First-principles data

[DFT (r2SCAN)] (100) HgAgPd2 surface in No. 123: surface energy per unit area = 1.15 J m-2
[revTPSS] L12 Fe3Ni in Pm-3m: volume per atom = 11.1 A^3/atom
[hybrid DFT (HSE06)] MoMnO4 in No. 8: volume per atom = 12.1 A^3/atom [lab value: MoMnO4 (C2/m): volume = 14.23 Å³/atom (diffraction)]
[DFT (r2SCAN)] Al4ZnTi2Mg in No. 47: modulus of elasticity in shear = 79.8 GPa, Young modulus = 190 GPa